Calculated properties

tantalum vanadium carbide TaVC2 (R-3m) by r²SCAN → average volume per atom 10.1 Å³/atom
tungsten germanide W3Ge (Cmcm) by r²SCAN → average volume per atom 16.6 Å³/atom
ruthenium oxide Ru2O5 (P4_2/mnm) by r²SCAN → average volume per atom 12.6 Å³/atom
dichromium boride (Fddd) by r²SCAN → average volume per atom 9.4 Å³/atom; vs measured: Cr2B (I4/mcm): volume 9.67 Å³/atom (diffraction)
zinc beryllium selenide Zn3BeSe4 (P-43m) by r2SCAN+rVV10 → average volume per atom 21.0 Å³/atom
zinc beryllium telluride Zn3BeTe4 (P-43m) by r2SCAN+rVV10 → average volume per atom 26.6 Å³/atom
Li7Cd5GaGe3O16 (P1) by r²SCAN → average volume per atom 12.1 Å³/atom
VP2O7 (P-1) by r²SCAN → average volume per atom 12.6 Å³/atom; vs measured: volume 13.61 Å³/atom (293 K, diffraction)
copper titanium oxide Cu2Ti4O9 (C2/m) by r²SCAN → average volume per atom 13.4 Å³/atom
Ba12SrO6(O2)7 (I4/mmm) by r²SCAN → average volume per atom 18.2 Å³/atom
SrLaCoCuGe2N2 (Pmm2) by PBEsol → average volume per atom 15.9 Å³/atom
wurtzite nickel(II) oxide by r²SCAN → average volume per atom 10.8 Å³/atom; vs measured: NiO (Fm-3m): volume 9.12 Å³/atom (diffraction)
copper aluminum phosphide CuAl4P7 (I4_1/a) by r2SCAN+rVV10 → average volume per atom 20.0 Å³/atom
Zr30In5CBi18 (P-31m) by PBEsol → average volume per atom 22.2 Å³/atom
lead tungsten nitride Pb3WN4 (R3m) by HSE06 → average volume per atom 21.5 Å³/atom
double perovskite strontium zinc tungstate (P2_1/c) by r²SCAN → average volume per atom 12.5 Å³/atom; vs measured: volume 12.52 Å³/atom (diffraction)
cobalt nickel beryllium silicide CoNiBeSi (P2_1) by r²SCAN → average volume per atom 10.0 Å³/atom
cadmium manganese telluride CdMnTe2 (P-4m2) by r2SCAN+rVV10 → average volume per atom 32.6 Å³/atom
Ra2Ba2O(O2)3 (P4/nmm) by r2SCAN+rVV10 → average volume per atom 18.1 Å³/atom
platinum telluride PtTe (R-3m) by r²SCAN → average volume per atom 23.6 Å³/atom; vs measured: volume 22.65 Å³/atom (diffraction)
Nb2Mn2FeSi (Cmcm) by r²SCAN → average volume per atom 13.6 Å³/atom
RuTeS (Pmn21) by r2SCAN+rVV10 → average volume per atom 19.0 Å³/atom
Y3Ge2Te (Pmmn) by r²SCAN → average volume per atom 25.0 Å³/atom
La3CAs (Pnma) by r²SCAN → average volume per atom 25.1 Å³/atom
scandium iridium oxide Sc3IrO (Cmcm) by r²SCAN → average volume per atom 16.1 Å³/atom
Zr19TiSnSb12N3 (P312) by r²SCAN → average volume per atom 20.5 Å³/atom
smithite (AgAsS2) (C2/c) by r2SCAN+rVV10 → average volume per atom 22.8 Å³/atom; vs measured: volume 20.81 Å³/atom (diffraction)
Sm12ScPd11AgSn11 (Amm2) by r²SCAN → average volume per atom 22.7 Å³/atom
Sc6MgIn (Fm-3m) by r²SCAN → average volume per atom 23.7 Å³/atom
platinum telluride Pt9Te7 (R3m) by r2SCAN+rVV10 → average volume per atom 21.4 Å³/atom
cadmium chloride hydroxide (P-3m1) by HSE06+D3 → average volume per atom 15.0 Å³/atom; vs measured: Cd(OH)Cl (P63mc): volume 14.87 Å³/atom (diffraction)
Ti7Pd11In2 (Imm2) by r²SCAN → average volume per atom 15.8 Å³/atom